First-principles data

Formula	Symmetry	Theory	Lattice constant a [angstrom]	Density ρ [g cm⁻³]	Average nearest-neighbor distance [angstrom]	Average distance from Sb to its 4 nearest neighbors [angstrom]	observed
MnRhSb	F-43m, no. 216	r²SCAN	6.101	8.179	2.642	2.642	a = 6.145 Å (diffraction)